Computed values

According to r²SCAN+D3(BJ)-ATM, ZnAlNO in Pca21 has a mean atomic volume of 11 Å^3/atom. According to PET-OMat-S (machine-learned potential), Ta8Ti in I4/mmm has a mean atomic volume of 18 Å^3/atom. At the PBEsol level, NiPtIr2Si4 in Amm2 shows a mean atomic volume of 13 Å^3/atom. According to r2SCAN, Zn2Pd2Ca in I4/mmm has a mean atomic volume of 18 Å^3/atom. According to PET-OMAD-S (machine-learned potential), BiInAuPd5 in Immm has a mean atomic volume of 17 Å^3/atom. At the PET-MAD-S 1.6 (machine-learned potential) level, Y3Ca3AsP2S3 in Cm shows a mean atomic volume of 24 Å^3/atom. At the r2SCAN level, SnGeSi14C4 in Pm shows a mean atomic volume of 17 Å^3/atom. At the r²SCAN+D3(BJ) level, Mo3Re2S7Te3 in Cm shows a mean atomic volume of 20 Å^3/atom. At the r2SCAN level, In4Pd4AgZnAu2 in Cm shows a mean atomic volume of 17 Å^3/atom. According to r2SCAN, AlPdAg7 in Imm2 has a mean atomic volume of 17 Å^3/atom. At the r2SCAN level, Y3Te2Se in I4/mmm shows a mean atomic volume of 28 Å^3/atom. Experiment gives FeZr3 (Cmcm) a volume of 20.09 Å³/atom (diffraction). At the r2SCAN level, FeZr3 in Cmcm shows a mean atomic volume of 20 Å^3/atom. At the PET-OMat-S (machine-learned potential) level, Ta3Se4 in P6_3/m shows a mean atomic volume of 22 Å^3/atom. According to HSE06+D3, GaS2 in P-1 has a mean atomic volume of 23 Å^3/atom. When SnCaO3 (R-3) is measured, the volume is 13.29 Å³/atom (diffraction). At the rigid-ion Morse (force field) level, ilmenite-type SnCaO3 shows a mean atomic volume of 13 Å^3/atom. According to HSE06, CrMgRbF6 in P312 has a mean atomic volume of 16 Å^3/atom.